Q: What does DFT (r2SCAN) give for ErIrSi3 (#107) (+1.6% axial strain in the [001] direction)?
A: The total magnetic moment per atom is 0.52 μB/atom.

Q: What does DFT (r2SCAN) give for Ta2MnAu9 (#123)?
A: The total magnetic moment per atom is 0.65 μB/atom.

Q: What does DFT (LDA) give for Co2AgAl (#123)?
A: The total magnetic moment per atom is 0.54 μB/atom.

Task: estimate the mBEEF result for Pd9NiSb2 (#123).
Answer: total magnetic moment per atom 0.16 μB/atom

Q: What does HISS give for GdZnSi (#187)?
A: The total magnetic moment per atom is 2.43 μB/atom.

Q: What does BLYP give for NbCoCu4 (F-43m) (on the lattice of NbIrCu4)?
A: The total magnetic moment per atom is 0.04 μB/atom.

Q: What does hybrid DFT (HSE06) give for Sc4Fe2O (#139)?
A: The total magnetic moment per atom is 0.24 μB/atom.

Q: What does DFT-PBEsol give for NiCr2S4 (#12)?
A: The total magnetic moment per atom is 0.61 μB/atom.

Q: What does DFT (LDA) give for MnVSe3 (#11) (+1.5% (001) biaxial strain)?
A: The total magnetic moment per atom is 0.00 μB/atom.

Task: estimate the DFT (r2SCAN) result for CePt2Al2 (P4/nmm).
Answer: total magnetic moment per atom 0.21 μB/atom

Task: estimate the DFT (r2SCAN) result for Fe3Sn (#194) (-0.5% (10-10) biaxial strain).
Answer: total magnetic moment per atom 1.98 μB/atom
As measured, unstrained Fe3Sn (P63/mmc) has a saturation moment per atom of 1.7 μB (single crystal, 2 K, SQUID magnetometry).

Task: estimate the BEEF-vdW result for Mn2Pt3Zn (#164) (same cell size and shape as Mn2Co3Zn).
Answer: total magnetic moment per atom 1.34 μB/atom

Q: What does TM give for Mn2Au3 (#139) (+3% (001) biaxial strain)?
A: The total magnetic moment per atom is 1.64 μB/atom.

Task: estimate the LDA+SOC result for MnSe2 (P-3m1) (spins parallel).
Answer: total magnetic moment per atom 0.86 μB/atom
As measured, MnSe2 (P-3m1) has a saturation moment per atom of 1.3 μB (monolayer, film, approximate, MBE-grown on GaSe-seeded GaAs).

Task: estimate the HSE12 result for Ca2CoNi3 (#12) (+2.4% axial strain in the [010] direction).
Answer: total magnetic moment per atom 0.14 μB/atom

Task: estimate the r²SCAN-L result for PuAsTe (#129).
Answer: total magnetic moment per atom 1.56 μB/atom

Task: estimate the TASK result for Pb4MnSe2Te3 (#107) (+2.4% (001) biaxial strain) (remark: not the ground state).
Answer: total magnetic moment per atom 0.50 μB/atom

Q: What does vdW-DF2 give for Co3Cu3Sn2 (#38)?
A: The total magnetic moment per atom is 0.25 μB/atom.

Q: What does AM05 give for BaSrScFeO6 (#216) (same cell size and shape as BaSrScTiO6)?
A: The total magnetic moment per atom is 0.30 μB/atom.

Q: What does DFT (r2SCAN) give for YFe2Ge2 (#139) (+1.5% (001) biaxial strain) (remark: doubtful: it relaxed to a cell whose proportions differ from the given one's by over 8%)?
A: The total magnetic moment per atom is 1.06 μB/atom.

Q: What does CAM-B3LYP give for Rb2LiCrH6 (#164)?
A: The total magnetic moment per atom is 0.30 μB/atom.

Q: What does optPBE-vdW give for CuAgIrBr6 (#146) (remark: doubtful: the smearing may have much effect on the result)?
A: The total magnetic moment per atom is 0.10 μB/atom.

Q: What does DFT (r2SCAN) give for U2N2Se (#164)?
A: The total magnetic moment per atom is 0.80 μB/atom.

Task: estimate the MS-PBEl result for NbRuCoIr (F-43m).
Answer: total magnetic moment per atom 0.70 μB/atom

Q: What does DFT (r2SCAN) give for Ba2MnSe4 (#69) (uniaxial ε_[100] = -3%, ε_⊥ = 0) (remark: not the ground state)?
A: The total magnetic moment per atom is 0.00 μB/atom.

Task: estimate the TM result for MnFeSe2 (P-4m2) (+1.5% uniaxial strain along [001]).
Answer: total magnetic moment per atom 0.92 μB/atom

Q: What does hybrid DFT (HSE06) give for Mn5S6 (#163) (remark: not the ground state)?
A: The total magnetic moment per atom is 2.09 μB/atom.

Q: What does hybrid DFT (HSE06) give for Ba3Ta2CrO9 (#164) (-2% axial strain in the [0001] direction)?
A: The total magnetic moment per atom is 0.13 μB/atom.

Q: What does mBEEF give for Fe2O (#164)?
A: The total magnetic moment per atom is 2.27 μB/atom.

Task: estimate the BLYP result for MgVRh2 (#225).
Answer: total magnetic moment per atom 0.22 μB/atom

Task: estimate the DFT (r2SCAN) result for Ti2SiCrC4 (#156).
Answer: total magnetic moment per atom 0.25 μB/atom

Q: What does DFT-PBEsol give for Nb2Co8NiTa (P3m1)?
A: The total magnetic moment per atom is 0.14 μB/atom.